Calculated properties

At the B3LYP level, In3P2As [P3m1, no. 156] shows a calculated smallest direct gap of 0.933 eV. At the HSEsol level, ordered W0.5Mo0.5S2 [C2/m, no. 12] shows a calculated smallest direct gap of 2.093 eV. Experiment gives W0.5Mo0.5S2 (alloy, P63/mmc) a smallest direct gap of 1.86 eV (300 K, A exciton transition energy, exciton binding not added). According to HSE06@PBE, MgZnO2 [P3m1] (-3% biaxial strain in the (0001) plane) has a calculated smallest direct gap of 3.601 eV. When MgZnO2 (alloy, P63mc) is measured, the band gap is 4.5 eV (film). According to HSE06@PBE, the indium sulfide InS [R3m, no. 160] has a calculated smallest direct gap of 1.332 eV. As measured, InS (Pnnm) has a smallest direct gap of 2.45 eV (single crystal, 290 K, electroreflectance). At the DFT (PBE) level, ordered AlP0.5As0.5 [R3m, no. 160] (biaxially strained by +2.4% in the (0001) plane) shows a calculated smallest direct gap of 1.705 eV. According to hybrid DFT (HSE06), Al3As2Sb [P3m1, no. 156] (at the lattice parameters of Ga3As2Sb) has a calculated smallest direct gap of 1.244 eV. At the PBE0@PBE level, Si3N4 [Fd-3m, no. 227] (at the lattice parameters of Ge3N4) shows a calculated smallest direct gap of 4.578 eV. As measured, unstrained Si3N4 (cubic spinel, Fd-3m) has a band gap of 4.8 eV (powder, soft X-ray absorption and emission spectroscopy). According to mBJ, the scandium tantalum oxide Sc3TaO7 [C222_1, no. 20] (biaxially strained by +0.8% in the (010) plane) has a calculated smallest direct gap of 4.634 eV.